First-principles data

Within r2SCAN meta-GGA, BeZnSn₂Sb₄ (No. 121) is found to have a magnetic moment of 0.00 μB/atom.

KInTe₂ (No. 140) was studied in r²SCAN+rVV10, where its lowest Γ-point optical vibrational wavenumber equals 52 cm⁻¹ and its highest phonon frequency equals 190 cm⁻¹.

Within r²SCAN, averaged at 300 K, zircon-type PbThV₂O₈ (No. 119) is found to have an avg. mh* of 1.30 m₀.

InBAs₂ (No. 122) was studied in r2SCAN meta-GGA (remark: without LO-TO splitting), where its highest-frequency Γ mode without LO–TO splitting equals 572 cm⁻¹.

SrMg₂Cd₂ (No. 139) (wavelength: 282, thickness: 10) was studied in r²SCAN+rVV10, for the best-conducting or the mean polarisation, where its lowest plasmon excitation energy (polarization-averaged or polarized along the best-conducting direction) equals 8.74 eV.

Within r2SCAN meta-GGA, Ti3In (Pm-3m) is found to have a density ρ of 5.74 g/cc, an energy relative to competing phases of -25 meV/atom, a cohesive energy of 4.31 eV/atom and a N(EF) of 0.58 per eV per atom.

Tl₂GeI₄ (No. 18) was studied in r²SCAN+rVV10, where its pressure derivative of the average refractive index (dn/dP) equals 197.72 10⁻³ per GPa, its max. stress optical coefficient (SOC) equals 209.16 per TPa, its highest AO figure of merit for longitudinal acoustic waves equals 2005 10⁻¹⁵ s³/kg and its maximum n⁷p²/(ρv) for Brillouin scattering equals 7964.2 10⁻⁹ m² s/kg.

Within HSE06 hybrid DFT, Ca₃BiBr₃ (No. 221) is found to have a theoretical smallest valence-to-conduction band separation at the same k-point of 2.40 eV.

Within r²SCAN, from the Fermi surface, HfBe₁₂ (No. 139) is found to have an average plasma frequency of 5.46 eV.

NaAu (P63/mmc) was studied in r2SCAN meta-GGA, where its electrical resistivity at 300 K equals 10.2 μΩ-cm.

Within HSE06 hybrid DFT, KP2N3F2 (P31m) is found to have a theoretical band gap Eg of 6.66 eV.

Within r2SCAN meta-GGA, BiTaO₄ (No. 15) is found to have a high-frequency dielectric constant ε∞ of 5.52, a lowest Γ-point optical vibrational wavenumber of -37 cm⁻¹ and a maximum phonon frequency ω_max at Γ (with NAC) of 902 cm⁻¹.

Sr₆PdPt (No. 148) was studied in r2SCAN meta-GGA, where its width of the photon-energy interval showing hyperbolic behaviour equals 0.00 eV, its C* (CIE L*C*h) equals 15, its L* value equals 82, its a* (+ red, − green) equals 0.00, its CIE b* equals 15 and its lowest principal plasma energy equals 2.07 eV.

AlGeTe (No. 166) was studied in r²SCAN+rVV10, where its electron effective mass equals 0.11 m₀.

ThTiO4 (P21/c) was studied in HSE06 hybrid DFT, where its theoretical smallest valence-to-conduction band separation at the same k-point equals 4.75 eV.

Within harmonic phonons (r²SCAN+U, with PBEsol's Born charges), CaCu3Ti4O12 (Im-3) is found to have a minimum Γ-point optical phonon frequency using r2SCAN with a Hubbard U correction (imaginary modes negative) of 108 cm⁻¹, a r2SCAN+U maximum zone-center phonon frequency without the nonanalytic correction of 731 cm⁻¹, a minimum phonon frequency over cell-doubling q-points calculated with r2SCAN+U (negative values indicate imaginary modes) of 111 cm⁻¹, a frequency of the most unstable phonon mode from r²SCAN+U (negative, or 0 if all modes are stable) of 0 cm⁻¹, a maximum phonon frequency (r2SCAN+U) of 763 cm⁻¹ and a r²SCAN+U mean phonon frequency ⟨ω⟩ of 358 cm⁻¹. Measurements on it find a highest zone-centre phonon of 763.6 cm⁻¹ (powder, Raman scattering).

RbInBr2 (P4/mmm) was studied in r²SCAN+rVV10, where its enthalpy of formation equals -1.32 eV/atom.

KAlSi (No. 109) was studied in r2SCAN meta-GGA, where its volume equals 25.7 Å³/atom.

Within r2SCAN meta-GGA, Li₃CoN₂ (No. 115) is found to have a maximum local magnetic moment of 2.25 μB, a saturation magnetisation μ_0M_s of 0.00 T, an absolute value of the spin polarization at EF of 0.0 % and a ferromagnetic stabilization energy relative to the lowest competing magnetic order of -300 meV per magnetic atom.

Within r²SCAN, of the electrons alone, at long wavelengths, Sc(SCN)Cl₂ (No. 26) is found to have a linear birefringence of 0.268 and an index of refraction (n) of 1.912.

Within r²SCAN+D4, Sb(TeO₃)F (No. 4) is found to have a magnetic moment of 0.00 μB/atom.

AcS₃ (No. 176) was studied in r2SCAN meta-GGA (remark: the magnetic order is undecided), where its magnetic moment equals 0.25 μB/atom.

Within r²SCAN+rVV10, InSiTe₃ (No. 148) is found to have an electron DOS mass of 1.38 m₀, a smallest principal value of the conduction-band effective mass tensor of 0.32 m₀, a maximum directional electron effective mass of 0.79 m₀, a splitting between the lowest and next conduction bands at the conduction band minimum of 0.62 eV, a valence-band DOS effective mass of 5.36 m₀ and a lowest hole effective mass in any crystal direction of 0.51 m₀.

TlPtSe (No. 198) was studied in r2SCAN meta-GGA, where its volume equals 22.2 Å³/atom.